PtCoRuNb in Pmmm, #47; RPA@r²SCAN; ΔH$_f$: -0.4 eV atom⁻¹
SrCoPdGa in Pmm2, 1 + 1 superlattice; DFT-r2SCAN; volume per atom: 21 Å3/atom
Ni$_4$BC in P$\bar{6}$m2, #187, superlattice period 1 + 1; SevenNet-0 (machine-learned potential); volume per atom: 9 Å3/atom
MoSi2-type Au2Al in I4/mmm; PET-OMat-S (machine-learned potential); ΔH$_f$: -0.3 eV atom⁻¹ [experiment: Au2Al (γ): formation enthalpy = -104.7 kJ/mol]
WSTe, atomically thin sheet, two monolayers in the same orientation, sulfur above tellurium; DFT (LDA); adhesion energy between the two layers: 0.094 J/m²
ordered Fe$_2$CoSi$_{0.5}$Ge$_{0.5}$ in Pmn2$_1$, #31, superlattice period 2 + 2; DFT-r2SCAN; ΔH$_f$: -0.2 eV atom⁻¹
Ir$_7$Ni$_2$CoFe$_2$ in Cmmm, #65, superlattice period 1 + 1; MACE-MPA-0 (machine-learned potential); volume per atom: 13 Å3/atom
NiCoRh$_6$ in Pmma, #51, superlattice period 2 + 2; MACE-MPA-0 (machine-learned potential); volume per atom: 14 Å3/atom
Y$_3$PAs$_2$ in I4/mmm, #139; TPSS (remark: doubtful: it includes the strain energy of another functional's geometry); ΔH$_f$: -1.7 eV atom⁻¹
CdBr2, sheet; rev-vdW-DF2; ΔH$_f$: -1.0 eV atom⁻¹
Y$_6$AlMgC$_2$ in P4/mmm, #123, superlattice period 1 + 1; DFT-PBEsol; volume per atom: 23 Å3/atom
PdLuLiSi in F$\bar{4}$3m, #216; DFT-HSE06; ΔH$_f$: -0.8 eV atom⁻¹
ordered CaZn$_{0.5}$Cd$_{0.5}$P in P2/m, #10, superlattice period 2 + 2; HSE12; onset energy of strong light absorption (abs. coeff. 10/μm): 2.545 eV; reflectivity at 589 nm: 33.12 %; index of refraction at 589 nm: 3.708; optical constant k at λ = 589 nm: 0.104; index of refraction at 193 nm: 1.129; optical constant k at λ = 193 nm: 1.955
Te$_2$As$_2$S, atomically thin sheet, 180°-twisted bilayer, Te-on-S stacking; r²SCAN+rVV10; computed E$_{gap}$: 1.0 eV
Nb$_4$C$_3$ in R$\bar{3}$m, #166; SOGGA; computed E$_{gap}$: 0.0 eV
CuBaSb in P6$_3$/mmc, #194; revPBE0; volume per atom: 30 Å3/atom
SrNaSb in F$\bar{4}$3m, #216; WC; computed E$_{gap}$: 1.5 eV
beta-cristobalite-type germanium(IV) oxide in I$\bar{4}$2d, #122; GW (G0W0@r²SCAN); computed E$_{gap}$: 7.1 eV [experiment: GeO2 (rutile, P42/mnm): band gap = 4.68 eV (10 K, optical absorption)]
boron monoselenide, atomically thin sheet, bilayer, parallel stacking, Se over Se; r²SCAN+rVV10; valence band maximum below the vacuum level: 5.8 eV
AlMgZn$_2$Y$_4$ in P4/mmm, #123, superlattice period 1 + 1; DFT-HSE06; electronic DOS in a window of about ±0.4 eV centered on the Fermi energy: 0.550 states/eV per atom
CoPtNiSi3 in R3m; PET-OMat-S (machine-learned potential); volume per atom: 14 Å3/atom
AuCuPtTi in I$\bar{4}$m2, #119; DFT-r2SCAN; ρ: 14.00 g/cm^3; mean nearest-neighbour distance: 2.732 Å; lattice parameter a: 3.863 Å; c lattice constant: 8.004 Å; average distance from Cu to its 12 nearest neighbors: 2.765 Å
Sb$_2$S$_2$Te, atomically thin sheet, bilayer, parallel stacking, S over S; LDA (VWN); computed minimum direct band gap: 1.050 eV
ordered Cu$_3$Si$_{0.5}$Ge$_{0.5}$ in P2$_1$/m, #11, superlattice period 2 + 2; DFT-r2SCAN; ρ: 8.318 g/cm^3; mean nearest-neighbour distance: 2.514 Å; lattice parameter a: 4.491 Å; lattice constant b: 5.183 Å; c lattice constant: 8.268 Å; β angle of the conventional unit cell: 90.00 deg
TiPt2S6 in R-3; rev-vdW-DF2; directionally averaged hole effective mass (harmonic mean): 0.902 m_0
HfWS$_4$ in Cmm2, #35; rev-vdW-DF2; electronic DOS in a window of about ±0.4 eV centered on the Fermi energy: 0.548 states/eV per atom
Li$_2$Eu$_2$Te$_2$HF in P$\bar{4}$m2, #115, superlattice period 1 + 1; SevenNet-0 (machine-learned potential); compression modulus: 42 GPa
niobium(IV) sulfide in R$\bar{3}$m, #166; r²SCAN-L; electronic DOS in a window of about ±0.4 eV centered on the Fermi energy: 0.544 states/eV per atom
ordered Ba$_{0.5}$Sr$_{0.5}$MgO$_4$ in C2, #5, superlattice period 1 + 1; DFT-HSE06 (remark: doubtful: two programs disagree under PBEsol); computed E$_{gap}$: 4.1 eV
Al$_2$Rh in Fm$\bar{3}$m, #225; DFT-r2SCAN; ΔH$_f$: -0.7 eV atom⁻¹
WCrZn$_2$N$_4$ in P3m1, #156, superlattice period 2 + 2; DFT-r2SCAN; volume per atom: 10 Å3/atom
bismuth sesquioxide in P$\bar{3}$m1, #164; BLYP; compression modulus: 110 GPa [experiment: Bi2O3 (alpha, monoclinic, P21/c): bulk modulus = 85.4 GPa (powder, 300 K, high-pressure synchrotron XRD)]